DFT results

When TeSe2 in No. 12 is calculated with optB86b-vdW (remark: doubtful: it relaxed to a cell whose proportions differ from the given one's by over 8%), the cell volume per atom is 26.9 Å^3/atom.

We ran DFT-r2SCAN on Ga5AlN4P2 in No. 156 and found that its lowest ω_opt(Γ) (< 0 if imaginary) is 56.69 cm⁻¹.

When ordered Si0.5Ge0.5 in No. 44 (under 0.5 GPa) is calculated with DFT-HSE06, the computed direct gap Eg,dir is 0.875 eV.

We ran DFT-r2SCAN on Ca2NiPtGa in No. 44 and found that its cell volume per atom is 20.1 Å^3/atom.

We ran rVV10 on CaPS3 in No. 148 and found that its cell volume per atom is 23.7 Å^3/atom.

We ran GW (G₀W₀@r2SCAN) on ordered In0.75Ga0.25Se in No. 160 (biaxial ε∥ = +3%, (0001) plane) and found that its computed direct gap Eg,dir is 0.562 eV.

When Ca3Cd2Sb4 in C2/m is calculated with DFT-PBEsol, the cell volume per atom is 27.3 Å^3/atom.

We ran PBEsol+D3(BJ) on SrCa3Sn2O8 in Pm and found that its E_f is -2.72 eV atom⁻¹.

We ran HSE06+D3 on HfZrS3Se in Pm (+2% uniaxial strain along [001], other dimensions held) and found that its average nearest-neighbor distance is 2.564 Å, its minimum first-shell distance around S is 2.530 Å and its largest S–ligand distance in the first coordination shell is 2.578 Å.

We ran DFT-HSE06 on WRu3Al2 in No. 123 and found that its cell volume per atom is 13.7 Å^3/atom.

We ran DFT-HSE06 on GaAsSSe3 in No. 1 and found that its lowest ω_opt(Γ) (< 0 if imaginary) is 49.04 cm⁻¹.

We ran DFT-r2SCAN on In4Bi2SbSe in I-42m and found that its cell volume per atom is 36.7 Å^3/atom.

When FeRh2In in P4/mmm (-1.5% uniaxial strain along [100]) is calculated with DFT-r2SCAN, the density of electronic states g(E) within roughly 0.2 eV on either side of the Fermi level is 0.507 states/eV per atom, the ⟨vF⟩ is 3.727 10⁵ m/s, the spin polarization around the Fermi energy is -36.13 %, the maximum atom-resolved spin moment is 3.477 Bohr magnetons, the E(ε) − E(0) is -0.319 meV atom⁻¹ and the uniaxial stress (tension positive) is -0.718 GPa.

We ran DFT-PBEsol on cobalt monosilicide in No. 194 and found that its cell volume per atom is 12.0 Å^3/atom.

When RbCu2VS4 in No. 40 (shear strain of +4.5% between the [100] and [010] directions) is calculated with DFT-r2SCAN, the lowest ω_opt(Γ) (< 0 if imaginary) is 49.26 cm⁻¹.

We ran r2SCANh on tin carbide in No. 136 ([001] axis strained uniaxially by +1%) and found that its computed Eg is 1.72 eV.

When ZrSn2S3Se3 in No. 156 ([11-20] axis strained uniaxially by +1.5%) is calculated with SCAN+rVV10, the cell volume per atom is 24.8 Å^3/atom.

When GaAl2BAs4 in Amm2 is calculated with DFT-r2SCAN, the calculated density is 4.396 g cm⁻³, the average nearest-neighbor distance is 2.280 Å, the a is 3.852 Å, the lattice constant b is 7.722 Å, the c-axis lattice parameter is 11.03 Å and the As-site bond distance averaged over the first neighbor shell is 2.335 Å.

We ran DFT-r2SCAN on Y2ZrInO in No. 123 and found that its cell volume per atom is 20.6 Å^3/atom.

When CdS (F-43m) is measured, the highest zone-centre phonon is 246 cm⁻¹ (film, 4.1 nm, 100 K, in situ resonant Raman). When cadmium sulphide in No. 160 (biaxial ε∥ = +2.25%, (0001) plane) is calculated with Stillinger-Weber (force field) (remark: without LO-TO splitting), the highest optical phonon frequency at Γ is 372 cm⁻¹.

When Fe3Cu3Sb2As in No. 174 is calculated with DFT-PBEsol (remark: not the ground state), the E_f is 0.28 eV atom⁻¹.

When Mg2Y2Au2AgZn in P-4m2 (on the lattice of Mg2Sc2Au2AgZn) is calculated with DFT-PBEsol, the phonon-limited basal-plane resistivity at 300 K is 22.88 micro-ohm cm, the phonon-limited resistivity along the c axis at 300 K is 23.24 micro-ohm cm, the electron-phonon mass enhancement parameter λ is 0.531 and the electronic mean free path at T = 300 K is 5.467 nm.

When MnHfN2 in P3m1 is calculated with DFT-r2SCAN (remark: doubtful: a missing or small moment may come from starting with too little spin, or none), the cell volume per atom is 10.9 Å^3/atom.

When titanium monoxide in No. 189 (biaxial ε∥ = -1.6%, (10-10) plane) is calculated with PET-MAD-S 1.6 (machine-learned potential), the E(ε) − E(0) is 7.935 meV atom⁻¹ and the ⟨σ∥⟩ (tension positive) is -7.844 GPa.

We ran DFT-PBEsol on SrPb5Te6 in No. 12 (remark: without LO-TO splitting) and found that its highest optical phonon frequency at Γ is 125 cm⁻¹.

We ran DFT (LDA) on Al4P2AsSb in No. 25 and found that its cell volume per atom is 22.5 Å^3/atom.

When Ni5AuPd2 in No. 65 is calculated with DFT-r2SCAN, the net spin moment is 0.57 μ_B/atom.

We ran SevenNet-l3i5 (machine-learned potential) on In7NSb6 in R3m (remark: without LO-TO splitting) and found that its highest optical phonon frequency at Γ is 511 cm⁻¹.

We ran r2SCAN+SOC on LuZr4 in No. 87 and found that its density of electronic states g(E) within roughly 0.2 eV on either side of the Fermi level is 1.454 states/eV per atom.

When NiO (rocksalt (cubic), Fm-3m) is measured, the band gap is 4.3 eV. When NiO in P42/mmc is calculated with PBEsol+DMFT, the computed Eg is 1.23 eV.

We ran DFT-PBEsol on BaSnN2 in No. 129 and found that its cell volume per atom is 17.6 Å^3/atom.

When Mg2Cd3HgS6 in No. 156 is calculated with DFT-PBEsol (remark: without LO-TO splitting), the highest optical phonon frequency at Γ is 378 cm⁻¹.